* YBiTe6 (Amm2): r²SCAN+rVV10 magnetic moment 0.00 μB per atom
* rubidium beryllium fluoride RbBe₂F₅ (C2): DFT-r2SCAN volume 15.0 Å³ per atom; vs measured: RbBe2F5 (P1): volume = 14.31 Å³/atom (diffraction)
* beryllium monoxide (Pbca), temperature: 300, bands: hse06, carriers: holes, doping: 19: r²SCAN's bands fitted to HSE06's (with spin-orbit coupling) band gap of the bands used, in HSE06 with spin-orbit coupling 9.19 eV
* intermetallic NiRhBi₆ (Pmc2₁): r²SCAN+rVV10 formation energy -0.07 eV per atom
* La2SiCl2 (R-3m): r²SCAN+D4 lowest optical vibration at Γ 75 cm⁻¹, highest vibration at Γ, with the longitudinal shift 308 cm⁻¹, mean frequency of the polar vibrations 151 cm⁻¹
* K1 La3 N2 O2 (Cm): r²SCAN+rVV10 formation energy -2.25 eV per atom
* tetragonal double perovskite Sr₂CdWO₆ (I4/m): DFT-r2SCAN electron effective mass 3.17 electron masses
* gold scandium chloride AuScCl₄ (C2/c): r²SCAN+rVV10 density 4.03 g/cm³, energy above competing phases 46 meV/atom, cohesive energy 3.95 eV/atom
* sodium strontium oxide Na₂Sr₂O₃ (R3̄m): DFT-HSE06 computed band gap 4.60 eV
* Th₂CH₃ (P3̄m1): DFT-r2SCAN volume 13.1 Å³ per atom
* Au1 Ge1 H1 Sr1 (P3m1): DFT-r2SCAN density 7.84 g/cm³, energy above competing phases -10 meV/atom, cohesive energy 3.44 eV/atom, states at Fermi level 0.31 per eV per atom
* C1 Ge1 Lu2 (P6₃/mmc): r²SCAN+rVV10 density 9.64 g/cm³, energy above competing phases 77 meV/atom, cohesive energy 5.92 eV/atom, states at Fermi level 0.16 per eV per atom
* NaTl2TaTe4 (I-42m): r²SCAN+rVV10 magnetic moment 0.00 μB per atom
* B2AsS (P-3m1): r²SCAN+rVV10, averaged at 300 K mean hole mass 0.70 mₑ
* intermetallic CaPdGa (Pnma): DFT-r2SCAN bulk modulus 74 GPa
* RbTl3Br4 (Im-3m): r²SCAN+rVV10 binding energy of the lowest exciton with the ions' screening 0.0213 eV, radius of the lowest exciton with the ions' screening 19.5 Å, phonon energy under which nine tenths of the ions' screening lies 16 meV, share by which the ions weaken the lowest exciton's binding 75 %, ratio of the direct exciton's binding energy to the energy of the highest polar phonons 1.37